Simulation summary

| crystal | space group | system | measured | method | remark | calculated band gap [eV] |
|---|---|---|---|---|---|---|
| wurtzite AlP | P63mc | (10-10) surface, 10.0 Å film | bulk AlP (phase not stated): band gap = 2.5 eV (at 0 or 4 K) | DFT (LDA) | - | 1.79 |
| (0 1 0)-oriented ordered GaP₀.₂₅As₀.₇₅ surface | No. 8 | 4.0 Å slab | GaP0.25As0.75 (alloy, F-43m): band gap = 1.72 eV (film, photoluminescence) | HSE06@PBE | - | 2.26 |
| NBT | No. 146 | - | Na0.5Bi0.5TiO3 (alloy, R3c): optical gap = 3.03 eV (ceramic, UV-visible) | DFT-PBE | - | 2.65 |
| La2Co2O3Se2 | I4/mmm | - | optical gap = 1.4 eV (powder, absorption onset) | DFT-r2SCAN | not the ground state | 0.00 |
| Co6NiPdSi8 | R3 | - | - | r²SCAN+rVV10 | - | 0.00 |
| (10-10)-oriented lithium iodide surface | No. 186 | 4.0 Å slab | LiI (P63mc): optical gap = 6.12 eV (film, exciton spectrum) | DFT-PBE | - | 4.77 |
| rutile SnO2 | P42/mnm | (100) surface, 7.2 Å film | bulk SnO2 (rutile, P42/mnm): band gap = 3.5 eV | DFT-PBEsol | - | 1.68 |
| (1 0 0)-oriented ordered MgSn₀.₅Si₀.₅N₂ surface | No. 82 | 7.1 Å slab | - | DFT-PBEsol | doubtful: the cells may differ in a second way, such as a distortion that only some of them made, so their differences needn't come from the stated change | 0.00 |